Calculated properties

When CoRuAcO6 (P312) ((10-10) biaxial strain, ε = -3%) is calculated with PET-OMat-S (machine-learned potential), the energy relative to the unstrained cell is 13.51 meV/atom and the mean in-plane stress, positive in tension is -5.341 GPa. When CuYO3 (R-3c) ((0001) in-plane biaxial strain of +1.6%, no out-of-plane cell relaxation) is calculated with r2SCAN, the density of states within about 0.2 eV of the Fermi level is 0.244 states/eV per atom, the energy relative to the unstrained cell is 7.802 meV/atom and the mean in-plane stress, positive in tension is 7.070 GPa. We ran rVV10 on Sn3Ge (I-42d) (same cell size and shape as Sn3Pb) and found that its density of states within about 0.2 eV of the Fermi level is 0.604 states/eV per atom. Experiment gives unstrained SiO2 (P42/mnm) a highest zone-centre phonon of 966.2 cm⁻¹ (Raman). When SiO2 (I4_1/amd) (+0.5% strain applied along the [100] axis) is calculated with r2SCAN (remark: without LO-TO splitting), the top optical phonon is 1259 cm⁻¹. When YTi2S4I (P4/mmm) is calculated with PBEsol, the density of states within about 0.2 eV of the Fermi level is 0.495 states/eV per atom. When Cu3WTi3 (R3m) is calculated with EAM (force field), the bulk modulus is 113 GPa. When PdS (P6_3/mmc) is calculated with PBEsol (remark: doubtful: the cell is unstable against strain in DFT), the Young's modulus (Hill average) is 22.26 GPa and the Poisson's ratio (Hill average) is 0.475. We ran PBEsol on Mg2SbN3 (C2/c) and found that its hole mass (harmonic mean over directions) is 0.538 m_e, its shear modulus (Hill average) is 66.06 GPa, its Young's modulus (Hill average) is 169.4 GPa, its Poisson's ratio (Hill average) is 0.282 and its longitudinal speed of sound in a polycrystal is 6.862 km/s. When Zn5BeS4Te2 (R3) is calculated with r2SCAN, the median energy of the optical transitions is 5.989 eV. We ran BLYP on GaCd2AgO4 (C2) (remark: doubtful: it includes the strain energy of another functional's geometry) and found that its energy relative to the I-42m order is 17.19 meV/atom. When UBi2O6 (P-3m1) (+1.5% biaxial strain in the (0001) plane, other dimensions held) is calculated with PBEsol+SOC, the energy relative to the unstrained cell is 6.758 meV/atom and the mean in-plane stress, positive in tension is 5.073 GPa. We ran PBEsol+DMFT on Ni8As2P (C2/m) (-0.8% biaxial strain in the (001) plane) and found that its largest lasting moment of a d shell in the paramagnet is 0.060 μB, its largest instantaneous moment of a d shell is 0.989 μB and its mass enhancement of the quasiparticles is 1.377.